DFT results

According to r2SCAN+rVV10, Ni5Pt2Co2 (C2/m) (remark: doubtful: it includes the strain energy of another functional's geometry) has a heat of formation of -0.06 eV per atom.

According to r2SCAN+D3(BJ), an atomically thin sheet of Mo2SSeTe2 (C2/m) (2 layers) has an electron affinity (EA) of 3.52 eV.

According to r2SCAN+SOC, a neutral Ir-on-Zn antisite in Mg2Ir5ZnB2 (P4/mbm) (40-atom cell, from the pure elements) (remark: doubtful: it includes the strain energy of another functional's geometry) has a formation energy of 1.44 eV.

According to MS1, In at the Zr position (InZr) in Co7Zr4Ge6 (Im-3m) (1 in 8) (remark: doubtful: it includes the strain energy of another functional's geometry) has a substitution energy of 2.86 eV.

According to DFT (PBEsol), Pd at the Cu position (PdCu) in Al3Cu2Ba (P6/mmm) (1 in 12) has a substitution energy of -1.18 eV.

At the TPSS level, a neutral vacancy on the Si sublattice (VSi) (site 7 of 8) in SnSi8C (Cm) (30-atom cell) shows a near-Fermi-level density of states (DOS, window half-width ≈ 0.4 eV) of 0.289 states/eV per atom.

At the OFR2 level, Sc at the Ni position (ScNi) in Ni2B (I4/mcm) (1 in 16) (remark: doubtful: it includes the strain energy of another functional's geometry) shows a substitution energy of -0.07 eV.

According to TASK, Na substituting for Sr in Ruddlesden-Popper Sr2TiO4 (I4/mmm) (1 in 10) has a M_tot per cell of 1 μB and a largest atomic spin magnetic moment of 0.104 μB.

At the HSE06 hybrid DFT level, Sn3ZrS5BrTe2 (Cm) (far pair) shows a near-Fermi-level density of states (DOS, window half-width ≈ 0.4 eV) of 0.216 states/eV per atom.

According to PET-OMAD-S (machine-learned potential), ScSbTe (Pnma) has a Voigt–Reuss–Hill shear modulus of 40.05 GPa, a Young's modulus (Voigt–Reuss–Hill average) of 100.1 GPa, a Poisson's ratio (Hill) of 0.249, a speed of sound (longitudinal, polycrystalline) of 4.243 km s⁻¹, a S-wave velocity of the polycrystalline material of 2.452 km s⁻¹ and a Debye temperature from elastic constants of 279.2 K.

At the DFT-LDA level, Na2PdZnO4 (P2/m) (remark: doubtful: the gap is so narrow that the bands may be inverted) shows a m_e* of 0.59 m_0.

According to DFT (PBEsol), In5AgSb (100) (I4mm) (6.6 Å film) (remark: doubtful: the cells may differ in a second way, such as a distortion that only some of them made, so their differences needn't come from the stated change) has a mean distance to the closest neighbouring atom of 2.935 Å, a film thickness (nucleus to nucleus) of 6.841 Å and a smallest interatomic separation of 2.774 Å.

According to DFT (PBEsol), a (0001) film of Ir2In3 (about 11 Å thick, with Zn for the outermost In) has a near-Fermi-level density of states (DOS, window half-width ≈ 0.2 eV) of 0.451 states/eV per atom.

At the HISS+SOC level, CuHfGe2 (100) (P4/nmm) (7.5 Å film) shows a calculated bandgap of 0.00 eV. Measurements on bulk CuHfGe2 (P4/nmm) find a band gap of 0 eV (a metal, no gap).

At the MS-B86bl level, neutral H in an interstitial position (H_i) in Sn2Mo (I4/mcm) (24-atom cell, Mo-rich) (remark: doubtful: it includes the strain energy of another functional's geometry) shows a formation energy of 0.74 eV.

At the optB88-vdW level, Sn2Hg3Cs2S8 (P-1) shows an average volume per atom of 30.5 Å³/atom.